compound & symmetry & system & theory & remark & result & measured \\
\hline
orthorhombic Nb2B3 & Imm2, No. 44 & - & DFT (r2SCAN) & - & dimensionless electron–phonon coupling λ_el-ph 0.768; mean free path of electrons at room temperature 2.940 nm & - \\
monoclinic TaB3 & C2/m, No. 12 & - & HSE03+SOC & - & cell volume per atom 9.8 Å3/atom & - \\
InGaAsBi & P-4m2 & - & LAK & - & D(E) averaged from about 0.2 eV below to about 0.2 eV above E_F 0.029 states/eV per atom & - \\
Rh2PtInB & P4/mmm & - & DFT (r2SCAN) & - & orientationally averaged unscreened plasma frequency 1.641 eV; basal-plane Drude plasma energy ħω_p 1.733 eV; intraband plasma energy for polarisation parallel to the c axis 1.440 eV; directionally averaged resistivity–mean free path product 71.78 10⁻¹⁶ Ω m²; product of resistivity and electron mean free path in the ab plane 63.46 10⁻¹⁶ Ω m²; ρλ along the c-axis 97.30 10⁻¹⁶ Ω m² & - \\
tetragonal AlP & P42/mnm, No. 136 & +1.5% [001] uniaxial strain & GFN1-xTB (tight binding) & - & cell volume per atom 22.7 Å3/atom & - \\
tetragonal AgCuAl2Te4 & I-42m, No. 121 & - & DFT-LDA & - & direction-averaged hole mass m_h (harmonic mean) 0.209 mₑ; G_Hill 22.32 GPa; modulus of elasticity (Hill average) 59.32 GPa; c11 76.23 GPa; c12 49.21 GPa; c13 47.69 GPa & - \\
trigonal Ni2AlSi2 & P-3m1, No. 164 & - & DFT-LDA & - & D(E) averaged from about 0.2 eV below to about 0.2 eV above E_F 0.283 states/eV per atom & - \\
Hg3Sb2Cl2 & P-1 & - & DFT-LDA & - & calculated energy gap 0.00 eV & - \\
Se2Cl & C2/m & - & HSE06+D3(BJ) & - & formation energy -0.11 eV atom⁻¹ & - \\
tetragonal Zr3PbO8 & I-42m, No. 121 & - & DFT (r2SCAN) & doubtful: two programs disagree under PBEsol & direction-averaged hole mass m_h (harmonic mean) 3.945 mₑ & - \\
monoclinic Ag2Al & C2/c, No. 15 & - & DFT (PBEsol) & - & D(E) averaged from about 0.2 eV below to about 0.2 eV above E_F 0.303 states/eV per atom; orientationally averaged unscreened plasma frequency 7.792 eV; directionally averaged resistivity–mean free path product 9.440 10⁻¹⁶ Ω m² & - \\
monoclinic Pb5CdSe6 & C2/m, No. 12 & - & DFT (PBEsol) & - & G_Hill 25.68 GPa; modulus of elasticity (Hill average) 66.63 GPa; Poisson's ratio from the Hill-averaged bulk and shear moduli 0.297; longitudinal sound speed in the polycrystalline material 3.296 km s⁻¹; v_t (polycrystal) 1.770 km s⁻¹ & - \\
tetragonal Pr2Zr2O5S2 & I4/mmm, No. 139 & - & DFT (PBEsol) & - & ρ 5.402 g/cm^3; average nearest-neighbor distance 2.268 angstrom; unit-cell parameter a 3.963 angstrom; lattice constant c 23.82 angstrom; mean Zr-site bond distance (CN = 5) 2.042 angstrom & - \\
rhombohedral HgS & R3m, No. 160 & - & DFT (PBEsol) & - & cell volume per atom 25.4 Å3/atom & HgS (F-43m): volume = 25.05 Å³/atom (diffraction) \\
Sc2MoAl2Ga & C2/m & +5.4% shear strain between [010] and [100] & PET-OMAD-S (machine-learned potential) & - & softest optical mode frequency at q = 0 (negative if unstable) 103.2 cm^-1 & - \\
tetragonal TiCo4Cu3 & I4/mmm, No. 139 & cell parameters taken from TiCo4Al3 & PET-OMat-S (machine-learned potential) & - & softest optical mode frequency at q = 0 (negative if unstable) 29.07 cm^-1 & - \\